Relaxed structures from a DFT study of interstitial H in ZnTe (F-43m)

They can include metastable forms and reference structures, such as a clean host or a free molecule. Learned potentials proposed many of the starting structures, and made any amorphous part.

A periodic cell (HTe27Zn27, charge +1), relaxed in r2SCAN+rVV10 with forces of up to 0.12 eV/Å left:
55
Lattice="9.1221 0 -9.1221 0 9.1221 -9.1221 9.1221 9.1221 0" pbc="T T T"
Te 10.878 10.408 -16.931
Te 13.716 13.682 -16.708
Te 16.74 16.71 -16.711
H 9.988 11.454 -15.947
Te 10.664 7.592 -13.673
Te 7.606 10.608 -13.654
Te 13.725 10.647 -13.671
Te 16.754 13.682 -13.686
Te 13.718 16.726 -13.683
Te 10.722 13.721 -13.637
Zn 6.121 6.09 -12.169
Zn 6.099 12.184 -12.152
Zn 9.187 9.135 -12.134
Zn 12.202 12.141 -12.129
Zn 9.131 15.226 -12.139
Te 7.638 7.602 -10.652
Te 4.615 10.624 -10.663
Te 16.742 10.651 -10.656
Te 13.717 13.686 -10.65
Te 10.694 16.708 -10.652
Te 10.657 4.556 -10.639
Te 13.702 7.595 -10.637
Te 10.672 10.649 -10.623
Te 7.625 13.681 -10.637
Zn 3.07 6.061 -9.112
Zn 9.178 6.124 -9.126
Zn 6.137 9.129 -9.121
Zn 12.191 9.125 -9.121
Zn 15.198 12.14 -9.13
Zn 9.144 12.176 -9.113
Zn 6.1 15.21 -9.124
Te 7.595 4.589 -7.652
Te 4.611 7.577 -7.62
Te 10.669 7.614 -7.594
Te 7.632 10.641 -7.601
Te 13.692 10.641 -7.602
Te 10.668 13.678 -7.6
Zn 3.063 3.053 -6.075
Zn 0.037 6.079 -6.081
Zn 6.099 6.093 -6.064
Zn 12.203 6.122 -6.102
Zn 9.145 9.138 -6.076
Zn 15.209 9.134 -6.105
Zn 6.127 12.167 -6.081
Zn 3.17 9.033 -5.992
Zn 8.789 3.429 -5.71
Te 4.583 4.559 -4.559
Te 7.629 7.598 -4.562
Te 10.667 10.643 -4.564
Zn 3.069 0.017 -3.062
Zn 0.033 3.049 -3.054
Zn 3.07 6.083 -3.029
Zn 6.106 9.11 -3.03
Zn 3.166 3.115 -0.085
Zn 9.052 9.037 -0.087
